Simulation summary

cubic ZnSiO3 (Pm-3m) by rigid-ion Morse (force field) -> cell volume per atom 9 Å3/atom [expt.: ZnSiO3 (C2/c): volume 11.05 Å³/atom (diffraction)]